First-principles data

Task: estimate the rev-vdW-DF2 result for BiMg2Rb2Sb (space group P4mm).
Answer: magnetization M 0.0 μ_B/atom

Q: What does DFT (PBE) give for ReCr3 (space group Pm-3n)?
A: The V/N is 13 Å3/atom.

Task: estimate the DFT (PBE) result for La2AgAu (space group Fm-3m).
Answer: formation energy from the elements -0.5 eV/atom

Q: What does r2SCAN meta-GGA give for CdMn3Te4 (space group I-42m)?
A: The V/N is 32 Å3/atom.

Task: estimate the DFT (PBE) result for NaGdPb (space group P63/mmc).
Answer: magnetization M 0.0 μ_B/atom

Q: What does PBE0 give for RbSiF5 (space group Pna21)?
A: The formation energy from the elements is -3.3 eV/atom.

Task: estimate the r²SCAN+rVV10 result for Cs2SrICl3 (space group P4/nmm).
Answer: formation energy from the elements -2.4 eV/atom

When CaCr2O4 (Pmmn) is measured, the volume is 11.79 Å³/atom (diffraction).
Task: estimate the r²SCAN+U result for CaCr2O4 (space group Cmcm).
Answer: V/N 10 Å3/atom

Task: estimate the r²SCAN+U result for FeS2O6F2 (space group C2).
Answer: V/N 13 Å3/atom

Task: estimate the r2SCAN meta-GGA result for Zr2FeKSe5 (space group P2_1/m).
Answer: maximum atomic magnetic moment μ_max 3.06 μ_B, spontaneous magnetization 0.00 T and min(E_non-FM) − EFM -1 meV per magnetic atom

Task: estimate the r²SCAN+U result for beta-FeNaO2.
Answer: E(lowest non-altermagnetic order) − E(lowest altermagnetic order) 63.5 meV per magnetic atom, average altermagnetic spin splitting 0.022 eV and largest altermagnetic band splitting 0.21 eV

Measurements on V2O3F (rutile, P42/mnm) find a density of 4.57 g/cm³ (X-ray density, X-ray cell).
Task: estimate the r²SCAN+U result for V2O3F (space group Imma).
Answer: density 4.45 g cm⁻³ and decomposition energy ΔEd (compound minus competing phases) -2 meV per atom

Task: estimate the r²SCAN+rVV10 result for MgH2F4 (space group C2/m).
Answer: calculated band-gap energy 8.5 eV

Q: What does HSE06 hybrid DFT give for LiCu3S2 (space group P21)?
A: The calculated band-gap energy is 1.5 eV.

Q: What does r2SCAN meta-GGA give for SrCoCuP2 (space group P4/nmm)?
A: The V/N is 17 Å3/atom.

Task: estimate the r2SCAN meta-GGA result for OsTi6As2 (space group P-62m).
Answer: magnetization M 0.2 μ_B/atom

Task: estimate the r2SCAN meta-GGA result for Cd2PbSe4 (space group P-3m1).
Answer: calculated minimum direct band gap 0.35 eV

Q: What does r²SCAN0 give for CdB2F8 (space group I4/m)?
A: The formation energy from the elements is -3.0 eV/atom.

Task: estimate the r²SCAN+U result for FeNi2LiO4 (space group Cmmm).
Answer: formation energy from the elements -1.6 eV/atom

Q: What does r²SCAN+U give for Cr2CuO7 (space group P1) (metal: Li, role: cathode)?
A: The average voltage vs. Li down to 1.5 V is 2.89 V, the lithium storage capacity with a lower cutoff voltage of 1.5 V is 767 mAh/g and the ΔV/V0 after Li uptake to a lower cutoff of 1.5 V is 14 %.

Q: What does r²SCAN+D4 give for NH3S2Cl2 (space group P1)?
A: The calculated band-gap energy is 3.1 eV.

Q: What does r2SCAN meta-GGA give for CoSr2O2Br2 (space group I4/mmm)?
A: The maximum atomic magnetic moment μ_max is 2.40 μ_B, the spontaneous magnetization is 0.00 T and the min(E_non-FM) − EFM is -117 meV per magnetic atom.

Q: What does DFT (PBE) give for MoHgF3 (space group Pm-3m)?
A: The V/N is 15 Å3/atom.

Q: What does r2SCAN meta-GGA give for SnRh6GdB2 (space group Fm-3m)?
A: The magnetization M is 0.6 μ_B/atom.

Q: What does r2SCAN meta-GGA give for K2C2O5 (space group C2)?
A: The magnetization M is 0.0 μ_B/atom.

Q: What does r²SCAN+U give for Mg10Ni5O16 (space group I4/mmm)?
A: The magnetization M is 0.0 μ_B/atom.

Task: estimate the r2SCAN meta-GGA result for CdNaKTe2 (space group Cccm).
Answer: magnetization M 0.0 μ_B/atom

Q: What does r2SCAN meta-GGA give for Sr2FeTiO6 (space group P4/mmm)?
A: The magnetization M is 0.4 μ_B/atom.

Q: What does r2SCAN meta-GGA give for CrZnO4 (space group Cmcm)?
A: The ΔE for O2 release is 1.38 eV per molecule and the mass loss as O2 in the first decomposition step is 13.2 %.

Q: What does r2SCAN meta-GGA give for LaIrGe (space group Pnma) (no spin)?
A: The modulus of elasticity in shear is 56.8 GPa and the elastic modulus is 146 GPa.

Q: What does DFT (PBE) give for Sc2MgO4 (space group Imma)?
A: The formation energy from the elements is -3.2 eV/atom.

Task: estimate the DFT (PBE) result for Lu3GaO6 (space group P21/c).
Answer: magnetization M 0.0 μ_B/atom